At the DFT-PBE level, ZnS (zinc sulfide) (P3m1) (-3% (0001) biaxial strain) shows a computed band gap of 2.56 eV. In experiments on unstrained ZnS (phase not stated), the band gap is 3.8 eV (298 K). At the PET-OMat-S (machine-learned potential) level, Mn3Pt (Pm-3m) (remark: not the ground state) shows a longitudinal speed of sound in a polycrystal of 5.313 km/s, a transverse speed of sound in a polycrystal of 2.747 km/s and an elastic Debye temperature of 388.5 K. At the MACE-MPA-0 (machine-learned potential) level, GaAl2InO6 (Cm) (+1% biaxial strain in the (001) plane) shows a volume of 11.1 Å³/atom. At the DFT-PBEsol level, Li3In (Fm-3m) (fixed Li3Cd cell) shows a bulk modulus of 27 GPa. At the DFT-PBE level, AlTaO4 (P-4m2) shows a density of 7.449 g/cm³, a mean distance to the nearest neighbour of 1.922 Å, a lattice constant a of 3.415 Å, a lattice constant c of 5.197 Å and a mean distance from the Al site to its 4 nearest neighbours of 1.924 Å. In the lab, AlTaO4 (alumotantite, Pbcn) shows a density of 7.47 g/cm³. At the MACE-MPA-0+D3(BJ) (machine-learned potential) level, In8Se5S3 (P3m1) shows a lowest optical phonon at the zone centre (negative if imaginary) of 11.69 cm⁻¹. According to r2SCAN+rVV10, CuCrNI (R3m) (at 4 GPa) (remark: not the ground state) has a density of states within about 0.2 eV of the Fermi level of 0.497 states/eV per atom, a mean Fermi velocity of 2.622 10⁵ m/s, a spin polarisation near the Fermi level of 77.54 % and a largest spin moment on one atom of 3.227 μB. According to DFT-r2SCAN, beta-NiZn (Pm-3m) has a volume of 11.6 Å³/atom. As measured, it has a volume of 12.30 Å³/atom (diffraction).